DFT results

When KO (Cmce, #64) (+1.5% uniaxial strain along [100]) is calculated with mBJ, the conduction-band effective mass is 1.31 m₀.
We ran LDA on ZrTa₂Fe₃ (P4/mmm, #123) (spins alternating (110) planes) and found that its magnetic moment is 0.00 μB/atom.
We ran r2SCAN on W2Mo2CrN5 (P3m1) and found that its average DOS within approximately ±0.4 eV of the Fermi level is 0.653 states/eV per atom.
In experiments on GeSe (Pnma), the volume is 22.91 Å³/atom (diffraction). When GeSe (I4/mmm, #139) is calculated with r2SCAN+rVV10, the cell volume per atom is 21.9 Å^3/atom.